Calculations on fcc nickel (at 3 GPa) with DFT (r2SCAN) yield a cell volume per atom of 10.4 Å3/atom. Experiment gives Ni (Fm-3m) at ambient pressure a volume of 10.94 Å³/atom (293 K, diffraction). Calculations on KAgBr2 in P-3m1 with DFT-PBEsol yield a frequency of the lowest Γ-point optical mode (negative values denote imaginary frequencies) of 62.55 cm^-1, a mean clamped-ion dielectric constant of 3.860, a n_avg (long-wavelength limit, mean over directions) of 1.965 and a Δn (ne − no) of -0.099. With SevenNet-0+D3(BJ) (machine-learned potential), we obtain for Lu2AsPO8 in I-4m2 a frequency of the lowest Γ-point optical mode (negative values denote imaginary frequencies) of 93.93 cm^-1. With PET-OMat-S (machine-learned potential), we obtain for a two-dimensional structure of CoCrS2Cl2 a heat of formation of -0.78 eV per atom. Calculations on HfZr2TiSe8 in P-4m2 with PBEsol+U yield a cell volume per atom of 23.0 Å3/atom. With MACE-MPA-0 (machine-learned potential), we obtain for AsSi2TaO8 in I-4m2, tetragonal a heat of formation of -2.43 eV per atom. With MACE-MPA-0 (machine-learned potential), we obtain for ordered GeS0.5Se0.5 in Pmmn, orthorhombic a cell volume per atom of 22.3 Å3/atom. Calculations on Co3Ni4Cu3 in P3m1 (-1% biaxial strain in the (0001) plane) with DFT-PBEsol yield a cell volume per atom of 10.5 Å3/atom. Calculations on Na2HgO2 (sodium mercury oxide) in I4/mmm, tetragonal (+2.4% shear strain between [100] and [001]) with PET-OMat-S (machine-learned potential) yield a frequency of the lowest Γ-point optical mode (negative values denote imaginary frequencies) of 114.3 cm^-1. With rev-vdW-DF2, we obtain for AuTlAsCl in P3m1, trigonal a heat of formation of -0.14 eV per atom. Calculations on Sn4P3 (tetratin triphosphide) in R-3m, rhombohedral (+0.75% uniaxial strain along [11-20]) with rev-vdW-DF2 yield a density of states within about 0.2 eV of the Fermi energy of 0.315 states/eV per atom, an energy relative to the unstrained structure of 0.391 meV atom⁻¹ and a tension-positive uniaxial stress of 0.617 GPa. Calculations on wurtzite InN in P63mc with DFT-PBEsol yield a cell volume per atom of 15.5 Å3/atom. Measurements on InN (P63mc) find a volume of 15.39 Å³/atom (diffraction). With rev-vdW-DF2, we obtain for YAl2BN4 in P3m1, trigonal a heat of formation of -0.60 eV per atom. Calculations on ordered Sn0.5Ge0.5O in P4/nmm, tetragonal (-1.5% biaxial strain in the (001) plane) with rev-vdW-DF2 yield a perpendicular strain ε⊥ along the (001) normal of 0.953 %. With PET-OMAD-S (machine-learned potential), we obtain for SnSi5 (tin silicide) in Imm2, orthorhombic (remark: without LO-TO splitting) a highest phonon wavenumber at q = 0 (without LO–TO splitting) of 488 cm^-1. With hybrid DFT (HSE06), we obtain for Ba2SrTi3O9 (barium strontium titanium oxide) in P4/mmm, tetragonal (+0.5% uniaxial strain along [001]) a computed min. direct gap of 3.326 eV. Calculations on ordered In0.5Al0.5As0.5Sb0.5 in Pmm2, orthorhombic with DFT-PBE yield a cell parameter a of 4.348 Å, a b-axis length of 4.398 Å, a lattice constant c of 6.205 Å, a crystal density of 4.737 g/cm³ and an average distance from each atom to its closest neighbor of 2.617 Å. With DFT (r2SCAN), we obtain for ordered Hf0.5Zr0.5N in P4/mmm, tetragonal a density of states within about 0.2 eV of the Fermi energy of 0.290 states/eV per atom and an average vF of 10.82 10⁵ m/s. With DFT-PBE, we obtain for intermetallic BaAu2 in P6/mmm, hexagonal (remark: doubtful) a density of states within about 0.2 eV of the Fermi energy of 0.310 states/eV per atom. With DFT-PBEsol, we obtain for Ba2FeNbO6 (barium iron niobate) in P4/mmm, tetragonal (+1% uniaxial strain along [100]) (remark: not the ground state) a lattice constant c of 8.169 Å, a crystal density of 6.593 g/cm³, an average distance from each atom to its closest neighbor of 2.133 Å, a shortest center-to-vertex distance in the Nb coordination polyhedron of 1.958 Å, a longest Nb bond length in the first coordination shell of 2.013 Å and a mean transverse normal strain of -0.303 %. Calculations on a two-dimensional structure of TaSnS4 (tantalum tin sulfide) with DFT-PBE yield a density of states within about 0.2 eV of the Fermi energy of 0.430 states/eV per atom. Calculations on GeO2 (germania) in Pccn, orthorhombic with rigid-ion Morse (force field) yield a cell volume per atom of 16.9 Å3/atom. Experiment gives GeO2 (P42/mnm) a volume of 9.26 Å³/atom (diffraction). With DFT-PBEsol, we obtain for intermetallic NiCu in P-6m2, hexagonal a crystal density of 9.401 g/cm³, an average distance from each atom to its closest neighbor of 2.467 Å, a cell parameter a of 2.467 Å, a lattice constant c of 4.097 Å and a shortest Ni–X distance (X any atom) of 2.467 Å. With DFT-PBE, we obtain for ordered W0.75Mo0.25Si2 in Cmmm, orthorhombic (-0.5% biaxial strain in the (100) plane) (remark: doubtful: the average over energy may be far from the value at the Fermi level itself, and can even change the other way) a density of states within about 0.4 eV of the Fermi energy of 0.124 states/eV per atom.